rocksalt scandium mononitride, -2% (001) biaxial strain / GGA-PBE / volume per atom 11 Å^3/atom [observed: unstrained ScN (Fm-3m): volume = 11.39 Å³/atom (diffraction)]
Ti3AlC2 [P63/mmc] / GGA-PBE / density of states within about 0.4 eV of the Fermi energy 0.328 states/eV per atom
Pd3Sn [P-6m2] / revTPSS / average vF 4.028 10⁵ m/s
CaCdBe6S8 [P-42m] / MACE-MPA-0 (machine-learned potential) / polycrystalline shear modulus in the Voigt-Reuss-Hill approximation 22.61 GPa / aggregate Young's modulus Y (VRH) 61.35 GPa / elastic stiffness constant C11 103.6 GPa / elastic stiffness constant C12 54.61 GPa / elastic stiffness constant C13 55.03 GPa / elastic stiffness constant C33 105.0 GPa
zincblende cadmium sulphide [F-43m] / PBE+D3(BJ) / volume per atom 25 Å^3/atom [observed: volume = 24.81 Å³/atom (diffraction)]
W2SeTe3 [P-6m2], P3m1 chemical order, 0% hetero-pairs / r²SCAN (remark: doubtful: the gap is so narrow that the bands may be inverted) / reciprocal of the direction-averaged inverse hole effective mass 0.605 m_e
cubic calcium hafnate / CHGNet 0.3.0 (machine-learned potential) / volume per atom 14 Å^3/atom
magnesium hafnate [I4/mcm] / GGA-PBE / volume per atom 12 Å^3/atom
Cs2LiScCl6 [Fm-3m], at 4 GPa / GGA-PBEsol / volume per atom 23 Å^3/atom [observed: Cs2LiScCl6 (R-3m) at ambient pressure: volume = 27.66 Å³/atom (diffraction)]
B2NP [R3m] / MS2 / electron effective mass 0.40 m_e
Y4HfZrO10 [Amm2], +2.25% biaxial strain in the (100) plane / GGA-PBE / unit cell dimension a 10.76 Å / b-axis lattice constant 4.209 Å / unit-cell parameter c 11.48 Å / volumetric mass density 5.017 g/cc / mean nearest-neighbour distance 2.149 Å / minimum distance from Y to its nearest neighbors 2.240 Å
TiFe2Pd [P4mm] / GGA-PBE / volumetric mass density 8.068 g/cc / mean nearest-neighbour distance 2.567 Å / unit cell dimension a 3.063 Å / unit-cell parameter c 5.835 Å / mean distance d_avg of the 12 nearest atoms from the Fe site 2.703 Å
TmVO4 [I41/amd] / GGA-PBE / total magnetic moment per atom 0.3 μ_B/atom
Y2In3BN6 [Pmm2], 4 GPa / GGA-PBEsol / unit cell dimension a 3.228 Å / b-axis lattice constant 4.508 Å / unit-cell parameter c 10.21 Å / volumetric mass density 6.894 g/cc / mean nearest-neighbour distance 2.124 Å / mean distance d_avg of the 6 nearest atoms from the B site 2.252 Å
Zn4NSbBr2 [I-4m2] / GGA-PBEsol / volume per atom 19 Å^3/atom
1T-platinum diselenide, under uniaxial strain of +2.4% in the [1-100] direction / r2SCAN+D3(BJ)-ATM (remark: doubtful: it relaxed to a cell whose proportions differ from the given one's by over 8%) / volume per atom 21 Å^3/atom [observed: unstrained PtSe2 (P-3m1): volume = 20.18 Å³/atom (diffraction)]
magnesium cobaltite [Pmmn], -3.6% (100) biaxial strain / r²SCAN / longest Mg–neighbour distance in the first coordination sphere 2.130 Å / strain along the (100) plane normal 1.965 %
Fe5Co4Ni [R-3m], +2.25% (0001) biaxial strain / GGA-PBEsol / highest spin magnetic moment among all atomic sites 2.731 Bohr magnetons / ⟨σ∥⟩ (tension positive) 9.310 GPa
tantala [Pbam] / GGA-PBEsol / computed E_gap 2.9 eV [observed: Ta2O5 (phase not stated): band gap = 4.0 eV]
HfCo2GeSi4 [Pm] / SevenNet-0 (machine-learned potential) / polycrystalline shear modulus in the Voigt-Reuss-Hill approximation 35.44 GPa / aggregate Young's modulus Y (VRH) 96.98 GPa / ν_VRH 0.368 / vL (polycrystal) 5.040 km s⁻¹ / S-wave velocity of the polycrystalline material 2.302 km s⁻¹ / elastic Debye temperature θD 313.6 K
InGaS2 [P63mc] / PET-OMAD-S+D3(BJ) (machine-learned potential) / lowest zone-center optical phonon frequency (negative if imaginary) 25.28 1/cm
InGa2AlO6 [R3], +2.4% (0001) biaxial strain / HSE06@PBE / computed E_gap 3.9 eV
gallium(III) arsenide, under uniaxial strain of -0.8% in the [110] direction / GFN1-xTB (tight binding) (remark: without LO-TO splitting) / highest Γ-point phonon frequency 216 1/cm [observed: unstrained GaAs (F-43m): highest zone-centre phonon = 267.5 cm⁻¹ (zone-centre TO phonon)]
Al3PAs2 [I-4m2] / r²SCAN / elastic stiffness constant C13 59.14 GPa / elastic stiffness constant C33 122.8 GPa / elastic stiffness constant C44 60.68 GPa / ν_VRH 0.256 / Vickers hardness predicted by an empirical model 7.115 GPa / vL (polycrystal) 6.611 km s⁻¹
CdMnSe2 [Cm], +0.8% (010) biaxial strain / GGA-PBEsol / longest Se–neighbour distance in the first coordination sphere 2.643 Å / strain along the (010) plane normal -0.900 %
WZ indium(III) phosphide, -3% biaxial strain in (11-20), no Poisson relaxation / PBE+D3 / electron effective mass 0.08 m_e [observed: InP (P63mc): electron mass = 0.078 m_e (nanostructure, along c, magneto-photoluminescence up to 29 T)]
MnP-type iron monophosphide / vdW-DF-cx / total magnetic moment per atom 0.0 μ_B/atom
Fe3Pd2 [I4/mmm] / GGA-PBEsol / volume per atom 13 Å^3/atom
ReSeTe [P-6m2] / GGA-PBE / density of states within about 0.2 eV of the Fermi energy 0.858 states/eV per atom / spin polarization ratio near the Fermi energy 11.82 % / highest spin magnetic moment among all atomic sites 0.487 Bohr magnetons
Pb2MnS3 [C2/m] / MACE-MPA-0 (machine-learned potential) / bulk modulus B 59 GPa
Hf2GeSiO8 [I-4] / GGA-PBEsol / formation energy -3.0 eV atom⁻¹
YAlO3 [P3m1] / GGA-PBEsol / elastic stiffness constant C13 63.86 GPa / elastic stiffness constant C33 75.95 GPa / elastic stiffness constant C44 55.70 GPa / ν_VRH 0.335 / vL (polycrystal) 5.704 km s⁻¹ / S-wave velocity of the polycrystalline material 2.841 km s⁻¹ [observed: YAlO3 (perovskite structure, Pnma): longitudinal speed of sound = 8.12 km/s (polycrystal), transverse speed of sound = 4.57 km/s (polycrystal)]